{"compound": "lithium iron fluoride Li2FeF5", "space_group": "C2/c, monoclinic", "method": "DFT-r2SCAN", "largest spin moment on one atom [μB]": 4.280}
{"compound": "GaAl2PAs2", "space_group": "Cm, monoclinic", "system": "ε_biax = -0.75% in the (001) plane", "method": "SevenNet-0+D3(BJ) (machine-learned potential)", "volume [Å³/atom]": 22}
{"compound": "Pb3ZrTi2O9", "space_group": "Pm", "method": "MACE-MPA-0 (machine-learned potential)", "bulk modulus [GPa]": 66}
{"compound": "PbBr2", "space_group": "P63mc", "method": "rev-vdW-DF2", "volume [Å³/atom]": 35, "experimental value": "PbBr2 (Pnma): volume 30.34 Å³/atom (diffraction)"}
{"compound": "Ba3ZrTi2O9", "space_group": "Pmm2", "system": "at 6 GPa", "method": "DFT-PBEsol", "remark": "doubtful", "hole mass (harmonic mean over directions) [m_e]": 1.230}
{"compound": "ordered W0.5Mo0.5N", "space_group": "P-6m2, hexagonal", "method": "DFT-PBEsol", "volume [Å³/atom]": 10}
{"compound": "tantalum niobium nitride Ta2NbN3", "space_group": "P-3m1, trigonal", "method": "PET-OMat-S (machine-learned potential)", "shear modulus (Hill average) [GPa]": 180.9, "Young's modulus (Hill average) [GPa]": 456.0, "energy relative to the P63/mmc order [meV/atom]": -0.225}
{"compound": "InAsSTe2", "system": "sheet, on the lattice of InSbSTe2", "method": "DFT-PBE", "remark": "doubtful", "ionization energy [eV]": 6.1}
{"compound": "FeTaO2Se2", "space_group": "P2/m, monoclinic", "system": "ε_[001] = -1.5%, uniaxial", "method": "PET-OMat-S (machine-learned potential)", "volume [Å³/atom]": 17}
{"compound": "ordered Cd0.5Zn0.5O", "space_group": "P3m1, trigonal", "system": "ε_biax = -2.25% in the (0001) plane", "method": "DFT-HSE06", "computed band gap [eV]": 1.4}
{"compound": "Al3As2Sb", "space_group": "Cm", "method": "DFT-r2SCAN", "remark": "doubtful", "mean electron mass [m_e]": 0.32}
{"compound": "Ba2ZrTiO6", "space_group": "Amm2", "method": "WC", "computed smallest direct gap [eV]": 3.060}
{"compound": "ordered Hf0.5Zr0.25Ti0.25S2", "space_group": "P2/m, monoclinic", "system": "ε_biax = -1% in the (001) plane", "method": "PBE+D3(BJ)", "volume [Å³/atom]": 20}
{"compound": "TiTaAl6 intermetallic", "space_group": "Cmmm, orthorhombic", "method": "EAM (force field)", "shear modulus (Hill average) [GPa]": 21.11, "Young's modulus (Hill average) [GPa]": 59.00, "Poisson's ratio (Hill average)": 0.397, "longitudinal speed of sound in a polycrystal [km/s]": 5.064, "transverse speed of sound in a polycrystal [km/s]": 2.090, "elastic Debye temperature [K]": 275.0}
{"compound": "trigonal Te", "space_group": "P3121", "method": "r2SCAN+D4", "volume [Å³/atom]": 35, "experimental value": "volume 34.00 Å³/atom (diffraction)"}
{"compound": "stishovite (SiO2)", "space_group": "P42/mnm", "method": "rigid-ion Morse (force field)", "bulk modulus [GPa]": 297, "experimental value": "bulk modulus 316.1 GPa (single crystal, Hill average of measured single-crystal constants)"}
{"compound": "rutile germania", "space_group": "P42/mnm, tetragonal", "method": "CHGNet 0.3.0 (machine-learned potential)", "shear modulus (Hill average) [GPa]": 99.20, "Young's modulus (Hill average) [GPa]": 252.4, "elastic constant C11 [GPa]": 228.5, "elastic constant C12 [GPa]": 159.0, "elastic constant C13 [GPa]": 120.4, "elastic constant C33 [GPa]": 444.4, "experimental value": "shear modulus 150.8 GPa (rutile structure, 298 K, isotropic average), Young's modulus 378 GPa (tetragonal, isotropic average), C11 337.2 GPa (single crystal, ultrasonics), C12 188.2 GPa (single crystal, ultrasonics), C13 187.4 GPa (single crystal, ultrasonics), C33 599.4 GPa (rutile structure, 298 K)"}
{"compound": "ordered Cd0.5Zn0.5S", "space_group": "Ima2, orthorhombic", "system": "-4.5% biaxial (100) strain at constant perpendicular cell length", "method": "DFT-r2SCAN", "hole mass (harmonic mean over directions) [m_e]": 0.442, "energy relative to the unstrained cell [meV/atom]": 49.99, "mean in-plane stress, positive in tension [GPa]": -8.323}
{"compound": "Nb2WMo", "space_group": "P2/m", "system": "-3.6% biaxial strain in the (100) plane, other dimensions held", "method": "DFT-PBE", "computed band gap [eV]": 0.0}
{"compound": "lithium copper chloride LiCuCl2", "space_group": "Pmn21, orthorhombic", "method": "PET-OMAD-S (machine-learned potential)", "bulk modulus [GPa]": 38}
{"compound": "TaTiRu2 intermetallic", "space_group": "P4/mmm, tetragonal", "method": "DFT-r2SCAN", "volume [Å³/atom]": 15}
{"compound": "tantalum niobium nitride TaNb2N3", "space_group": "P-6m2, hexagonal", "method": "AM05", "density of states within about 0.2 eV of the Fermi level [states/eV per atom]": 0.094}
{"compound": "BiSbSe3", "system": "two-dimensional structure", "method": "DFT-PBEsol", "electron affinity [eV]": 5.1}
{"compound": "MgZn2HgSe4", "space_group": "Pmm2", "system": "+1% biaxial strain in the (001) plane, other dimensions held", "method": "HSE06@PBE", "computed smallest direct gap [eV]": 1.472}
{"compound": "Zn3GeSe4", "system": "two-dimensional structure", "method": "DFT (LDA)", "computed band gap [eV]": 0.0}
{"compound": "vanadium aluminum oxide VAlO3", "space_group": "R-3, rhombohedral", "system": "ε_biax = -1.5% in the (0001) plane", "method": "revPBE", "net moment [μB/atom]": 0.4}
{"compound": "antifluorite magnesium stannide", "method": "DFT-PBE", "remark": "without LO-TO splitting", "top optical phonon [cm-1]": 209, "experimental value": "highest zone-centre phonon 221 cm⁻¹ (antifluorite, ceramic, 300 K, Raman spectroscopy)"}
{"compound": "zinc indium gallium oxide Zn3InGaO6", "space_group": "R3m, rhombohedral", "method": "MACE-MPA-0+D3(BJ) (machine-learned potential)", "volume [Å³/atom]": 12}
{"compound": "silver metaborate (AgBO2)", "space_group": "I-42d, tetragonal", "method": "MACE-MPA-0 (machine-learned potential)", "elastic constant C44 [GPa]": 83.67, "Poisson's ratio (Hill average)": 0.314, "longitudinal speed of sound in a polycrystal [km/s]": 6.510, "transverse speed of sound in a polycrystal [km/s]": 3.391, "elastic Debye temperature [K]": 532.7}
{"compound": "InAlO3", "system": "sheet", "method": "HSEsol", "remark": "doubtful", "ionization energy [eV]": 9.2}
{"compound": "NiFe7B4", "space_group": "Cmm2", "method": "DFT-PBEsol", "net moment [μB/atom]": 1.0}
{"compound": "ordered Hf0.75Ti0.25O2", "space_group": "P-4m2, tetragonal", "system": "P = 8 GPa", "method": "PBE0", "computed smallest direct gap [eV]": 4.565}